Q: What does HSEsol give for CuFeSe<sub>2</sub> [P-42m, No. 111] (remark: in its own antiferromagnetic order)?
A: The magnetic moment per atom is 0.00 μB per atom.

Q: What does r²SCAN+D4 give for GdIn<sub>3</sub> [Pm-3m, No. 221] (remark: in its own antiferromagnetic order)?
A: The magnetic moment per atom is 0.00 μB per atom.

Q: What does HSE06 hybrid DFT give for Au<sub>2</sub>Zr [I4/mmm, No. 139]?
A: The magnetic moment per atom is 0.10 μB per atom.

Task: estimate the PBE+U result for 1T-CrTe<sub>2</sub> (remark: in its own antiferromagnetic order).
Answer: magnetic moment per atom 0.00 μB per atom
When CrTe2 (P-3m1) is measured, the saturation moment per atom is 0.7 μB (magnetisation).

Task: estimate the r²SCAN+U+rVV10 result for CdI2-type Cl<sub>2</sub>Ti (remark: it relaxed far from the starting structure; in its own antiferromagnetic order).
Answer: magnetic moment per atom 0.00 μB per atom

Task: estimate the DFT (PBEsol) result for Co2FeSi [Fm-3m].
Answer: magnetic moment per atom 1.32 μB per atom
Experimentally, it has a saturation moment per atom of 1.5 μB (Heusler L2_1, low temperature magnetometry).

Task: estimate the revPBE result for CdEuGeSe<sub>4</sub> [Ama2, No. 40] (remark: in its own antiferromagnetic order).
Answer: magnetic moment per atom 0.00 μB per atom

Task: estimate the r²SCAN+D3 result for C40 Si<sub>2</sub>Ta [P6<sub>4</sub>22, No. 181].
Answer: magnetic moment per atom 0.00 μB per atom

Q: What does r2SCAN meta-GGA give for B<sub>2</sub>BaCuO<sub>5</sub> [C2, No. 5]?
A: The magnetic moment per atom is 0.11 μB per atom.

Q: What does r2SCAN meta-GGA give for C<sub>3</sub>Fe<sub>7</sub> [Pnma, No. 62]?
A: The magnetic moment per atom is 1.49 μB per atom.

Q: What does PBE0 give for Cl<sub>2</sub>CuO<sub>2</sub>Sr<sub>2</sub> [I4/mmm, No. 139] (remark: in its own antiferromagnetic order)?
A: The magnetic moment per atom is 0.00 μB per atom.

Task: estimate the r²SCAN+rVV10 result for Ba<sub>2</sub>Cu<sub>3</sub>O<sub>7</sub>Y [Pmmm, No. 47] (remark: in its own antiferromagnetic order).
Answer: magnetic moment per atom 0.00 μB per atom

Task: estimate the rev-vdW-DF2 result for L12 Rh<sub>3</sub>Sc.
Answer: magnetic moment per atom 0.00 μB per atom

Task: estimate the LAK result for tetragonal Heusler FeRh<sub>2</sub>Sn.
Answer: magnetic moment per atom 1.06 μB per atom
When it is measured, the saturation moment per atom is 0.76 μB (tetragonally distorted Heusler, from low-field study).

Q: What does revPBE+D3 give for h-LuMnO<sub>3</sub> [P6<sub>3</sub>cm, No. 185]?
A: The magnetic moment per atom is 0.27 μB per atom.

Q: What does HSEsol give for BaEu2ZnO5 [Pnma] (remark: in its own antiferromagnetic order)?
A: The magnetic moment per atom is 0.00 μB per atom.

Task: estimate the optB86b-vdW result for Cr5B3 [I4/mcm].
Answer: magnetic moment per atom 0.00 μB per atom

Q: What does DFT (PBEsol) give for Ga<sub>4</sub>Mn [Im-3m, No. 229] (remark: in its own antiferromagnetic order)?
A: The magnetic moment per atom is 0.00 μB per atom.

Task: estimate the BEEF-vdW result for AlCe<sub>3</sub> [P6<sub>3</sub>/mmc, No. 194].
Answer: magnetic moment per atom 0.87 μB per atom

Q: What does DFT (PBE) give for alpha-AsMn [P6<sub>3</sub>/mmc, No. 194]?
A: The magnetic moment per atom is 1.45 μB per atom.
Experimentally, it has a saturation moment per atom of 1.7 μB (hexagonal NiAs-type, single crystal, 0 K, magnetization).

Q: What does vdW-DF-cx give for orthorhombic YFeO3 [Pnma] (remark: in its own antiferromagnetic order)?
A: The magnetic moment per atom is 0.00 μB per atom.

Q: What does RPBE give for fcc Ca [Fm-3m, No. 225]?
A: The magnetic moment per atom is 0.00 μB per atom.

Q: What does MS2 give for Ba<sub>4</sub>O<sub>10</sub>Ru<sub>3</sub> [Cmce, No. 64]?
A: The magnetic moment per atom is 0.24 μB per atom.

Task: estimate the revPBE+D3 result for Ni2Mo3O8 [P63mc] (remark: D3 may have made this false; in its own antiferromagnetic order).
Answer: magnetic moment per atom 0.00 μB per atom

Q: What does DFT-LDA give for CeRh<sub>3</sub> [Pm-3m, No. 221]?
A: The magnetic moment per atom is 0.00 μB per atom.

Q: What does vdW-DF2 give for calcite-type BFeO<sub>3</sub> (remark: in its own antiferromagnetic order)?
A: The magnetic moment per atom is 0.00 μB per atom.

Task: estimate the B3LYP result for Tl2Ba2CaCu2O8 [I4/mmm] (remark: in its own antiferromagnetic order).
Answer: magnetic moment per atom 0.00 μB per atom

Task: estimate the HSE06+D3 result for CoTiO3 [R-3] (remark: D3 may have made this false; in its own antiferromagnetic order).
Answer: magnetic moment per atom 0.00 μB per atom

Q: What does r²SCAN+rVV10 give for FeO<sub>3</sub>Tb [Pnma, No. 62] (remark: in its own antiferromagnetic order; 4f moments left out)?
A: The magnetic moment per atom is 0.00 μB per atom.

Task: estimate the r²SCAN+D3 result for Heusler MnRu<sub>2</sub>Si (remark: in its own antiferromagnetic order).
Answer: magnetic moment per atom 0.00 μB per atom

Q: What does r²SCANh give for alpha-CoI2 [P-3m1] (remark: in its own antiferromagnetic order)?
A: The magnetic moment per atom is 0.00 μB per atom.

Q: What does r²SCAN-L give for TaNi3 [P21/m]?
A: The magnetic moment per atom is 0.00 μB per atom.